## Ba2MnH7 (space group Imm2)
r²SCAN results
formation energy per atom: -0.42 eV atom⁻¹

## Zn-MOF-74 with Mg substituted at 2 of the six metal sites and F on the linker rings
PBE-D3 results
PH₃ binding energy: 74.8 kJ mol⁻¹
D_calc: 1.26 g/cm³
diameter of the largest free sphere (D_f): 9.9 Å

## neodymium(III) phosphate (space group C222)
GGA-PBEsol results
formation energy per atom: -3.02 eV atom⁻¹
measured: NdPO4 (monazite, P21/c): formation enthalpy = -1965 kJ/mol (powder, 298.15 K, high temperature drop solution calorimetry)

## B-divanadium pentoxide
r2SCAN+rVV10 results
average volume per atom: 10.1 Å^3/atom
measured: V2O5 (Pmmn): volume = 12.80 Å³/atom (292 K, diffraction)

## zirconium nitride fluoride (space group Pmmn)
HSE06+D3 results
net magnetic moment μ: 0.00 μ_B/atom

## BaSi2O5 (space group Pmn21), ion: Pb2+
r2SCAN with spin-orbit coupling, ΔSCF scaled to measurement results
position of the A absorption band of Pb²⁺: 5.25 eV
Pb²⁺ emission energy: 3.67 eV

## LaRu₂P₂ (lanthanum ruthenium phosphide) (space group I4/mmm)
r²SCAN results
theoretical energy band gap: 0.00 eV
measured: band gap = 0 eV (a metal, no gap)

## WSe2, doped with 10^19.6 cm⁻³ Nb, grown at 1100 °C with anion share 0.3
HSE06 defect energies with mass action results
remark: an upper limit
log10 of the number of compensating elementary charges per cm³: 12

## intermetallic PtAg (space group Fd-3m)
r²SCAN results
net magnetic moment μ: 0.00 μ_B/atom

## garnet-type {Lu₆Y₆}[Al₄Mg₂Sc₂](Al₅Ga₅Si₂)O₄₈ doped with Ce
ΔSCF with PBEsol results
luminescence photon energy ħω_em: 2.504 eV

## TaNbV₂O₁₀ (tantalum niobium vanadium oxide) (space group P2₁/c), H at an interstitial site
the study of a defect (r2SCAN+rVV10, against HSE06's band edges, with one trapped carrier's self-interaction removed) results
defect formation energy E_f (E_F at midgap, most favorable chemical potentials): -0.89 eV

## AlInTeO₆ (space group P312)
r²SCAN results
average volume per atom: 11.1 Å^3/atom